At the LDA level, LiBe2Ge2 [P4/nmm] shows a volume per atom of 13.8 A^3/atom.
At the GGA-PBEsol level, ZrN [P6_3/mmc] shows a volume per atom of 11.8 A^3/atom. Experiment gives ZrN (Fm-3m) a volume of 11.99 Å³/atom (diffraction).
According to GFN1-xTB (tight binding), VSi5C6 [P-4m2] (+0.75% uniaxial strain along [001]) has a volume per atom of 11.2 A^3/atom.
At the PET-OMat-S (machine-learned potential) level, Ge3Si3N8 [C2] (-1.2% (010) biaxial strain) shows a volume per atom of 10.5 A^3/atom.
At the rev-vdW-DF2 level, GeS [Cmcm] shows a volume per atom of 20.2 A^3/atom. In experiments on GeS (Pnma), the volume is 20.48 Å³/atom (diffraction).
At the GGA-PBEsol level, MnFe2Ni9 [Cmmm] shows a volume per atom of 10.7 A^3/atom.
According to PET-MAD-S 1.6 (machine-learned potential), MgCdF4 [Cmmm] (-0.5% biaxial strain in the (001) plane) has a volume per atom of 13.0 A^3/atom.
At the PET-MAD-S 1.6 (machine-learned potential) level, AlInO3 [P6_3/mmc] shows a volume per atom of 10.9 A^3/atom.
At the GGA-PBE level, CrTiZrN3 [Imm2] (-1% (001) biaxial strain) shows a volume per atom of 10.2 A^3/atom.
At the PET-OMat-S (machine-learned potential) level, Zr6FeTe2 [P-62m] (+3% biaxial strain in the (0001) plane) shows a volume per atom of 22.0 A^3/atom.
According to SevenNet-l3i5 (machine-learned potential), SrFeCO2 [P4/mmm] (+1.2% (100) biaxial strain) has a volume per atom of 12.2 A^3/atom.
At the GGA-PBE level, B2 TaRu shows a volume per atom of 16.0 A^3/atom. Experiment gives TaRu (Pm-3m) a volume of 16.19 Å³/atom (diffraction).